Computed values

Q: What does r2SCANh give for Ag$_{16}$Cd$_{8}$Ge$_{7}$S$_{32}$Se (space group P1, No. 1) (treated as non-magnetic)?
A: The volume is 23.2 Å³ per atom.

Q: What does DFT-r2SCAN give for Ni$_{2}$Pt (space group I4/mmm, No. 139)?
A: The shear modulus is 85 GPa and the Young's modulus is 227 GPa.

Q: What does a learned potential, on slabs that it relaxed and DFT didn't give for Ge$_{5}$N$_{21}$Ti$_{24}$ (space group P$\bar{3}$m1, No. 164)?
A: The mean surface energy of the equilibrium shape, from slabs that a learned potential relaxed and DFT didn't is 1.35 J/m², the share of the equilibrium shape on its main form of face, from slabs that a learned potential relaxed and DFT didn't is 64 %, the flatness of the equilibrium shape, from slabs that a learned potential relaxed and DFT didn't is 3.47, the elongation of the equilibrium shape, from slabs that a learned potential relaxed and DFT didn't is 1 and the sphericity of the equilibrium shape, from slabs that a learned potential relaxed and DFT didn't is 0.71.

Task: estimate the DFT-r2SCAN result for Be$_{3}$MgSe$_{4}$ (space group P$\bar{4}$m2, No. 115).
Answer: theoretical band gap 3.13 eV

Q: What does DFT-PBEsol give for AuBTaTi (space group Cmcm, No. 63)?
A: The shear modulus is 125 GPa and the Young's modulus is 316 GPa.

In the lab, GaMnNi2 (Fm-3m) shows a bulk modulus of 133 GPa.
Q: What does DFT-r2SCAN give for GaMnNi$_{2}$ (space group I4/mmm, No. 139)?
A: The bulk modulus is 166 GPa.

Q: What does r2SCAN+rVV10 give for F$_{22}$Nb$_{4}$Xe (space group P1, No. 1)?
A: The shear modulus is 7 GPa and the Young's modulus is 17 GPa.

Q: What does r2SCAN+rVV10 give for CuPTe2 (space group C2/c)?
A: The energy of formation is -0.01 eV per atom.

Q: What does DFT-r2SCAN give for Hg$_{3}$Nb$_{2}$Re$_{4}$Ti$_{4}$V$_{2}$ (space group Cmmm, No. 65)?
A: The density is 12.19 g/cm³, the energy above competing phases is 60 meV/atom, the cohesive energy is 5.08 eV/atom and the states at Fermi level is 0.46 per eV per atom.

Task: estimate the DFT-r2SCAN result for RhSm$_{4}$Sn$_{4}$ (space group C2/m, No. 12).
Answer: density 8.13 g/cm³, energy above competing phases 18 meV/atom and states at Fermi level 0.69 per eV per atom

Task: estimate the DFT-r2SCAN result for a (31$\bar{1}$)-oriented surface of OSb$_{3}$Y$_{4}$ (space group C2/m, No. 12).
Answer: surface energy 0.34 J/m²

Q: What does r2SCAN, for its lowest face give for Sc7As3Se (space group P4/nmm)?
A: The surface energy is 0.42 J/m² and the work function is 3.34 eV.